First-principles data

[DFT-HSE06] CsCuTe [P2_13]: calculated band gap Eg = 2.29 eV
[an optimally tuned hybrid with spin-orbit coupling] HgZn2BeTe4 [I-42m]: calculated band gap Eg = 1.98 eV
[DFT-HSE06] K8Sr8PbSn7HCl38F [P1]: calculated band gap Eg = 3.90 eV
[PBE0] BaSi4O9 [C2/m]: calculated band gap Eg = 7.39 eV
[DFT-HSE06] CuAlHf2N4 [P3m1]: calculated band gap Eg = 2.07 eV
[DFT-HSE06] KGdHfO4 [Pbcm]: calculated band gap Eg = 5.55 eV
[an optimally tuned hybrid with spin-orbit coupling] Zn7AlOF15 [Pmm2]: calculated band gap Eg = 6.69 eV
[DFT-HSE06] ZrOsTe [F-43m]: calculated band gap Eg = 0.81 eV
[DFT-HSE06] Cs2HgRu(CN)6 [Fm-3m]: calculated band gap Eg = 5.46 eV
[DFT-r2SCAN] NiTi2Te4 [P2/c]: calculated band gap Eg = 0.00 eV
[DD-r²SCANH with spin-orbit coupling] TiGeO4 [Cmmm]: calculated band gap Eg = 3.39 eV
[DFT-HSE06] B11C12N9 [Fmm2]: calculated band gap Eg = 1.36 eV
[r²SCAN+rVV10] AgHfF7 [P21]: calculated band gap Eg = 1.10 eV
[DFT-r2SCAN] LaBi3O4S2 [Pm]: calculated band gap Eg = 1.66 eV
[r²SCAN+rVV10] BaTa10W12As4 [P4/mmm]: calculated band gap Eg = 0.00 eV
[DD-RSH-CAM] AlP [Pm-3n]: calculated band gap Eg = 2.61 eV; vs experimental value: AlP (zincblende, F-43m): band gap 2.41 eV (298 K, indirect)
[r²SCAN+U] Ni3MoO6 [R3]: calculated band gap Eg = 1.96 eV
[DFT-HSE06] Bi3SbTeSe3S4 [Cm]: calculated band gap Eg = 1.14 eV
[DFT-r2SCAN] Ni2Si3 [P-3m1]: calculated band gap Eg = 0.00 eV
[DFT-HSE06] Ba4Sc2Hf2O11 [P4/mmm]: calculated band gap Eg = 3.20 eV
[DD-r²SCANH with spin-orbit coupling] CuBe3AlO5 [P3m1]: calculated band gap Eg = 4.61 eV
[DFT-HSE06] indium(III) selenide [P2_1/c]: calculated band gap Eg = 1.50 eV; vs experimental value: In2Se3 (alpha, 3R rhombohedral, R3m): band gap 1.42 eV (single crystal, UV-vis absorption)
[DFT-r2SCAN] FrSm63 [Fm-3m] (remark: 4f levels left out): calculated band gap Eg = 0.00 eV
[DFT-HSE06] TlNdSe2 [R-3m] (remark: 4f levels left out): calculated band gap Eg = 1.77 eV
[DFT-HSE06] Zn3Ta2O8 [C2/c]: calculated band gap Eg = 5.40 eV; vs experimental value: band gap 4.5 eV (powder, UV-Vis diffuse reflectance)
[DFT-HSE06] CdZn3Te4 [I-42m]: calculated band gap Eg = 2.07 eV
[DFT-HSE06] Bi3SbSe4S4 [Cm]: calculated band gap Eg = 1.34 eV
[DFT-HSE06] ZnBeS2 [I-42d]: calculated band gap Eg = 4.14 eV
[r²SCAN+rVV10] wolframite-type nickel molybdate [P2/c]: calculated band gap Eg = 1.74 eV; vs experimental value: band gap 1.7 eV (polycrystal, 295 K, optical reflectance edge)
[DFT-HSE06] Ba3Ta2O8 [R-3m]: calculated band gap Eg = 6.06 eV
[DFT-r2SCAN] Gd3CuO6 [P-1]: calculated band gap Eg = 0.98 eV
[DFT-r2SCAN] V4Mo2C5 [C2/m]: calculated band gap Eg = 0.00 eV